DFT results

## CsHBr2 [R-3m]
r2SCAN results
magnetic moment: 0.00 μB/atom

## Na2HgO2 (sodium mercury oxide) [I4/mmm]
HSE06 results
volume: 15.6 A^3/atom
experiment: volume 15.49 Å³/atom (diffraction)

## NaScSe2 [R-3m]
r²SCAN+rVV10 results
mass density: 4.15 g/cm³
energy above the convex hull of competing phases: -143 meV/atom
cohesive energy (E_coh): 4.54 eV per atom

## NaNb3O8 (sodium niobium oxide) [Cm]
r2SCAN results
mass density: 4.46 g/cm³
energy above the convex hull of competing phases: 36 meV/atom
cohesive energy (E_coh): 6.40 eV per atom